Calculated properties

Calculations on Cs2TlCl5(100) surface (I4mm) (11.6 Å film) with LDA yield a theoretical direct band gap of 2.341 eV.

Calculations on substitutional thallium on the indium site in Ti4InN2S (P-6m2) (1 in 4) with vdW-DF3-opt1 (remark: doubtful: it includes the strain energy of another functional's geometry) yield a substitution energy of 0.4 eV.

With r2SCAN+rVV10, we obtain for a neutral missing indium atom (site 7 of 7) in In7P2Sb5 (Cm) (42-atom cell) a maximum atom-resolved spin moment of 0.529 Bohr magnetons.

With MACE-MPA-0 (machine-learned potential), we obtain for substitutional magnesium on the titanium site in ZrTiMoCu (F-43m) (1 in 8) a substitution energy of 1.0 eV.

Calculations on the (001) surface of ScNi8P2 (C2/m) (6.7 Å film) with GGA-PBEsol yield a γ_surf of 2.2 J m-2.

With LDA, we obtain for neutral carbon at an interstitial site in YNi3AlB (P6/mmm) (36-atom cell) a DOS near E_F (about ±0.4 eV) of 0.581 states/eV per atom.

Calculations on substitutional chlorine on the phosphorus site in MgPt5P (P4/mmm) (1 in 4) with r²SCAN yield a substitution energy of 4.6 eV.

With r²SCAN, we obtain for a film, in (100) orientation, of W3Al8 (about 13 Å thick ({320} on the underlying tetragonal axes), with Co for the outermost Al) (remark: doubtful: the cell isn't fully relaxed) a DOS near E_F (about ±0.2 eV) of 0.247 states/eV per atom, a spin polarization ratio near the Fermi energy of -2.82 % and a maximum atom-resolved spin moment of 1.774 Bohr magnetons.

Calculations on the (110) surface of SrGaTaO5 (C2/c) (10.4 Å film) with GGA-PBEsol yield an E_vac − E_CBM of 2.4 eV.

Calculations on a neutral missing zinc atom (site 2 of 2) in BeZn3S2Se2 (Cmm2) (32-atom cell, from the pure elements) with LDA (remark: doubtful: it includes the strain energy of another functional's geometry) yield an E_f of 3.8 eV.

With MACE-MPA-0 (machine-learned potential), we obtain for Ca2MgO3 (P-3m1) a minimum optical phonon frequency ω_min at the Γ point (imaginary modes negative) of 156.3 1/cm.

With PBEsol+U, we obtain for MgCu2SiSe3Te(010) surface (Cm) (4.1 Å film) an E_vac − E_CBM of 3.8 eV.

Calculations on In2GaPAs2 (Pm) with GGA-PBEsol yield a formation energy of -0.2 eV atom⁻¹.

Calculations on a film, in (010) orientation, of Mg2CuNiGe2 (about 12 Å thick ({001} on the underlying tetragonal axes), with Cd for the outermost Mg) with LDA yield a theoretical energy band gap of 0.0 eV.

Calculations on a sheet of Nb3TeI7 (P3m1) (1 layer) with r2SCAN+D3(BJ) (remark: doubtful) yield an IP of 4.9 eV.

Calculations on Mo2RuCu (P4mm) with HISS yield a theoretical energy band gap of 0.0 eV.

Calculations on Au2CuSn3(11-20) surface (P6322) (7.4 Å film) with GGA-PBEsol yield a work function of 4.3 eV.

With r2SCAN+rVV10, we obtain for MnSbTe (P3m1) a V/N of 25 A^3/atom.

Calculations on SnSeTe(001) surface (Pnma) (8.8 Å film) with GGA-PBEsol yield a work function of 4.8 eV.

With HSE06+D3, we obtain for a two-dimensional structure of SnI2O6F2 (P21) (1 layer) a theoretical direct band gap of 5.148 eV. In the lab, bulk SnI2O6F2 (P21) shows a band gap of 4.08 eV.

Calculations on Mn2Ir2Ni5 (C2/m) with MACE-MPA-0 (machine-learned potential) yield a compression modulus of 193 GPa.

With vdW-DF3-opt2, we obtain for fluorite CaF2(311) surface (6.5 Å film) a theoretical energy band gap of 6.0 eV. As measured, bulk CaF2 (fluorite, Fm-3m) has a band gap of 12.11 eV (298 K).

With GGA-PBEsol, we obtain for Co2ZnSn4 (R-3m) a minimum optical phonon frequency ω_min at the Γ point (imaginary modes negative) of 72.68 1/cm.

With PBEsol+DMFT, we obtain for Ni substituting for Ag in alpha′-Ag3In (Pm-3m) (4.17% Ni) a largest persistent d-electron local moment in the paramagnet of 0.136 Bohr magnetons and a largest instantaneous d-shell magnetic moment of 0.968 Bohr magnetons.